Simulation summary

Task: estimate the r²SCAN-L result for TiWNi₂Al₄ (space group Pmm2, No. 25).
Answer: formation energy from the elements -0.3 eV atom⁻¹

Q: What does GGA-PBEsol give for Fe₃Pb (space group P6₃/mmc, No. 194)?
A: The formation energy from the elements is 0.3 eV atom⁻¹.

Task: estimate the r²SCAN result for Ba₂AlSnAs (space group P2₁/m, No. 11).
Answer: formation energy from the elements -0.9 eV atom⁻¹

Task: estimate the GGA-PBEsol result for ScNiTiSi₂ (space group C2/m, No. 12).
Answer: formation energy from the elements -0.9 eV atom⁻¹

Task: estimate the GGA-PBEsol result for Mg₂Ta₃O₈ (space group C2/m, No. 12) (remark: doubtful: the cell isn't fully relaxed).
Answer: formation energy from the elements -2.6 eV atom⁻¹

Task: estimate the PET-OMat-S (machine-learned potential) result for SrMn₂N₃ (space group Cmcm, No. 63).
Answer: formation energy from the elements -0.6 eV atom⁻¹

Q: What does PET-OMAD-S (machine-learned potential) give for Ge₂SnSSe₂ (space group C2, No. 5) (C2 order with 56% unlike pairs)?
A: The formation energy from the elements is -0.3 eV atom⁻¹.

Q: What does HSE give for In₄Ga₃P₆Sb (space group R3m, No. 160)?
A: The formation energy from the elements is -0.3 eV atom⁻¹.

Task: estimate the GGA-PBEsol result for K₃BSb₂ (space group C2/c, No. 15).
Answer: formation energy from the elements -0.1 eV atom⁻¹

Task: estimate the MACE-MPA-0 (machine-learned potential) result for potassium pentasulfide (space group C2/m, No. 12).
Answer: formation energy from the elements -0.5 eV atom⁻¹
Measurements on K2S5 (P212121) find a formation enthalpy of -469 kJ/mol (powder, 298.15 K, National Bureau of Standards selected value from evaluated thermochemical measurements).

Q: What does GGA-PBEsol give for Ce₃FeSn (space group Pm3̄m, No. 221)?
A: The formation energy from the elements is -0.3 eV atom⁻¹.

Task: estimate the HSE result for Zr6GeP2 (space group P-62m).
Answer: formation energy from the elements -1.1 eV atom⁻¹